Simulation summary

- CaTcF6 (#148), under biaxial strain of -1% in the (0001) plane: PBEsol (remark: doubtful: the average over energy may be far from the value at the Fermi level itself, and can even change the other way) density of states within about 0.2 eV of the Fermi level 1.873 states/eV per atom
- AgAlS2 (#38): HSE06 calculated smallest direct gap 1.095 eV [measured: AgAlS2 (I-42d): band gap 3.13 eV (single crystal, room-temperature gap)]
- PdCu3Au (#8), under 8 GPa: PBEsol density of states within about 0.2 eV of the Fermi level 0.317 states/eV per atom
- RbK4LiAs2 (R-3m): PBEsol (remark: doubtful) hole mass (harmonic mean over directions) 1.571 m_e
- Mg2PbCl6 (P-31m): LDA (remark: doubtful) hole mass (harmonic mean over directions) 1.352 m_e
- In3Al2GaN5As (Cm), -1.5% uniaxial strain along [010]: PBEsol volume 14.5 Å³ per atom
- Sr6In2O (Fm-3m): PBEsol volume 32.5 Å³ per atom
- MgSi12, ultrathin sheet: r2SCAN (remark: doubtful) density of states within about 0.2 eV of the Fermi level 0.256 states/eV per atom
- EuPtAl2 (#166): HSE06 volume 22.3 Å³ per atom
- In2GaAlP4 (#160), under biaxial strain of +1.6% in the (0001) plane: r2SCAN calculated band gap 1.13 eV [measured: unstrained Al0.25Ga0.25In0.5P (alloy, F-43m): band gap 2.25 eV (disordered alloy, at direct-indirect crossover composition)]
- ZnSeO4 (I41/a), -0.75% uniaxial strain along [100]: HSE06+D3(BJ) onset of strong absorption (10 per μm) 5.497 eV, reflectance at 589 nm 9.246 %, refractive index at 589 nm 1.874, extinction coefficient at 589 nm 0.000, refractive index at 193 nm 2.187, extinction coefficient at 193 nm 0.363
- HfAu2 (I4/mmm): rVV10 calculated band gap 0.00 eV
- FeGa2 (#123): MACE-MPA-0 (machine-learned potential) (remark: not the ground state) shear modulus (Hill average) 66.44 GPa, Young's modulus (Hill average) 167.1 GPa, elastic constant C11 228.2 GPa, elastic constant C12 13.77 GPa, elastic constant C13 77.31 GPa, elastic constant C33 261.8 GPa
- Ag2ZnSnS3Te (Cm), Cm order with 50% unlike pairs: LDA (remark: doubtful: it includes the strain energy of another functional's geometry) energy of formation -0.29 eV per atom
- Lu2Co3NiSi4 (#72), 25% unlike-species pairs, Ibam ordering: r2SCAN energy of formation -0.78 eV per atom
- Ba2SrPbS4 (P2/m): PET-MAD-S 1.6+D3(BJ) (machine-learned potential) volume 29.5 Å³ per atom
- IrCo3CuAl3 (#99): HSE06 (remark: doubtful: it includes the strain energy of another functional's geometry) energy of formation -0.46 eV per atom
- C10H12O8 (#2), under 1.5 GPa: rVV10 calculated band gap 2.84 eV
- MgTiCuGa (#47): PBEsol lowest optical phonon at the zone centre (negative if imaginary) 77.60 cm⁻¹
- Sc8Mn3SnN2 (#38): HISS calculated band gap 0.00 eV
- ZrSc2Pt3Zn3 (#38): HSE12 calculated band gap 0.00 eV
- HfVMo2N4 (P3m1): PBEsol volume 9.9 Å³ per atom
- hexagonal ZrO (P-62m), +1% biaxial strain in the (0001) plane: r2SCAN density of states within about 0.2 eV of the Fermi level 0.038 states/eV per atom, energy relative to the unstrained cell 2.859 meV/atom, mean in-plane stress, positive in tension 3.673 GPa
- AlB4NP4 (#160): MS2 density of states within about 0.2 eV of the Fermi level 0.135 states/eV per atom